Al6P2AsSb3 [P3m1]; r²SCAN; lattice parameter a 4.130 Å; c 20.48 Å; density 3.645 g/cm^3; mean NN distance 2.487 Å
B-Nb2O5 [C2/c]; r²SCAN; density 5.226 g/cm^3; mean NN distance 1.859 Å; lattice parameter a 12.80 Å; lattice parameter b 4.891 Å; c 5.576 Å; lattice angle β of the conventional cell 104.5 °; vs experiment: density 5.29 g/cm³ (B, X-ray), a = 12.73 Å (crystal structure determination, on the paper's own axes)
MnCo5Ga2 [I4/mmm]; GGA-PBEsol; average volume per atom 11.4 Å³/atom
monoclinic Bi2Sc2Sb2Te9 [Cm, No. 8]; PET-MAD-S 1.6+D3(BJ) (machine-learned potential); lowest zone-center optical phonon frequency (negative if imaginary) 37.30 cm^-1
rhombohedral Al4GaP4As [R3m, No. 160], under +3.6% shear between [0001] and [11-20]; r²SCAN; mean NN distance 2.371 Å; minimum first-shell coordination distance d_min of Ga 2.369 Å; longest Ga bond length in the first coordination shell 2.391 Å
tetragonal ZrSc2Mg [P4/mmm, No. 123]; BEEF-vdW; E_f -0.05 eV/atom
tetragonal CrIn2O6 [I-42m, No. 121], constrained to the In2MoO6 lattice; MACE-MPA-0 (machine-learned potential); C11 137.0 GPa; C12 91.51 GPa; C13 63.84 GPa; C33 161.6 GPa; C44 -5.96 GPa
post-perovskite aluminum oxide; GGA-PBEsol; hole effective mass m_h* harmonically averaged over directions 1.009 mₑ
InAl3SbAs3 [P3m1]; TM; hole effective mass m_h* harmonically averaged over directions 0.246 mₑ
TiWAl6 [C2/m]; GGA-PBEsol; density 5.402 g/cm^3; mean NN distance 2.680 Å; lattice parameter a 9.218 Å; lattice parameter b 3.776 Å; c 7.626 Å; lattice angle β of the conventional cell 114.3 °
Al4Ni3Ag [P-4m2]; EAM (force field); lowest zone-center optical phonon frequency (negative if imaginary) 107.0 cm^-1
TiCo2PtSi5 [P3m1]; PET-OMat-S (machine-learned potential); bulk modulus B 162 GPa
W2MoSe2Te4 [P3m1]; vdW-DF-C09; calculated band gap 0.32 eV
cubic SnMg6O8 [Fm-3m, No. 225]; DFT-LDA; E_f -2.79 eV/atom
SiC [P3m1], +2% biaxial strain in the (11-20) plane, other dimensions held; evGW0@r2SCAN; calculated band gap 2.60 eV; vs experiment: unstrained SiC (4H polytype, P63mc): band gap 3.26 eV
rhombohedral ZrCaPI [R3m, No. 160]; GGA-PBEsol; average volume per atom 24.5 Å³/atom
triclinic C4H20B4F2N2O6 [P-1, No. 2], at a pressure of 3 GPa; r2SCAN+D3(BJ); average volume per atom 7.0 Å³/atom
tetragonal Co3Nb [I4/mmm, No. 139]; r²SCAN; N(E) within ~0.2 eV of E_F 0.931 states/eV per atom; average Fermi velocity 3.032 10⁵ m/s; spin polarization P close to the Fermi level -64.23 %; maximum site-projected spin moment 1.279 Bohr magnetons
Ruddlesden–Popper Nb2SrLi2O7 [I4/mmm, No. 139], under biaxial strain of -1% in the (001) plane; PET-MAD-S 1.6 (machine-learned potential); strain-induced change in total energy 2.378 meV atom⁻¹; average in-plane stress (σ_xx + σ_yy)/2 (tensile > 0) -3.258 GPa
orthorhombic Au2Zr [Cmmm, No. 65]; r²SCAN; calculated band gap 0.00 eV
monoclinic Ag4Pd5 [C2/m, No. 12]; r²SCAN; average volume per atom 15.9 Å³/atom
monoclinic Sn3Ru2La3 [C2/m, No. 12]; GGA-PBEsol (remark: without LO-TO splitting); maximum zone-center phonon frequency (no LO-TO splitting) 233 cm^-1
Ca3La3As2PS3 [Cm], on the lattice of Ca3Y3As2PS3; rev-vdW-DF2; calculated lowest direct bandgap 0.643 eV
tetragonal Hf3WTi2 [P4/mmm, No. 123]; HSEsol; calculated band gap 0.00 eV
trigonal AuPdV2S4 [P-3m1, No. 164]; r²SCAN; N(E) within ~0.4 eV of E_F 0.408 states/eV per atom
trigonal In3Pt2 [P-3m1, No. 164], uniaxial [11-20] strain of -3%; r²SCAN (remark: doubtful); strain-induced change in total energy 5.232 meV atom⁻¹
orthorhombic SbNO2F6 [Cmmm, No. 65], at a pressure of 4 GPa; HSE06+D3; lowest photon energy hν with α ≥ 10 μm⁻¹ 6.835 eV; R at 589 nm 4.000 %; n at 589 nm 1.500; optical extinction coefficient at a wavelength of 589 nm 0.000; n at 193 nm 1.748; optical extinction coefficient at a wavelength of 193 nm 0.064
BaCu2Si [P63/mmc]; PBEsol+D3(BJ); N(E) within ~0.2 eV of E_F 0.404 states/eV per atom
monoclinic GaOsO4 [P21/c, No. 14]; r²SCAN; average Os-site bond length (6 nearest neighbors) 1.951 Å
orthorhombic VBa2O3H [Immm, No. 71]; r²SCAN; average volume per atom 14.9 Å³/atom
tetragonal CoFeRu4Sc6 [P4/mmm, No. 123]; optB88-vdW; magnetization M 0.09 μB per atom
monoclinic NiPdFeV [P2/m, No. 10]; GGA-PBEsol (remark: without LO-TO splitting); maximum zone-center phonon frequency (no LO-TO splitting) 292 cm^-1